Computed values

r2SCAN gives monoclinic ordered SnS<sub>0.25</sub>Se<sub>0.5</sub>Te<sub>0.25</sub> (space group P2/m, no. 10) an atomic volume of 28 Å³ per atom.
HSE06 predicts that CuGaSe2 (space group I-42d) (on the lattice of CuInSe2) has a calculated bandgap energy of 1.0 eV. In the lab, unstrained CuGaSe2 (chalcopyrite, I-42d) shows a band gap of 1.68 eV (300 K).
r2SCAN gives GaAlBP3 (space group P3m1) (+1.5% biaxial strain in the (0001) plane, other dimensions held) an average nearest-neighbor distance ⟨d<sub>NN</sub>⟩ of 2.187 Å, a minimum first-shell distance around P of 1.978 Å and a distance from P to its farthest first-shell neighbor of 2.358 Å.
PET-OMAD-S (machine-learned potential) predicts that Sc6AlN7 (space group Immm) (-1.6% biaxial strain in the (001) plane) has a lowest q = 0 optical phonon frequency ν<sub>opt</sub> (minus sign if imaginary) of 149.9 cm^-1.
HSE06 gives Pd3FeCu2 (space group P4/mmm) an atomic volume of 14 Å³ per atom.
r2SCAN predicts that anatase titanium dioxide (ε_[110] = +1%, uniaxial) has an atomic volume of 11 Å³ per atom. Experiment gives unstrained TiO2 (I41/amd) a volume of 11.36 Å³/atom (diffraction).
HISS gives Au2GeSe3 (space group Cc) a calculated smallest valence-to-conduction band gap at the same k-point of 2.022 eV and a direction-averaged hole mass m<sub>h</sub> (harmonic mean) of 0.731 m0.
TPSS gives rhombohedral PdPt<sub>2</sub>As<sub>2</sub> (space group R-3m, no. 166) (remark: doubtful: it includes the strain energy of another functional's geometry) a formation energy of -0.3 eV/atom.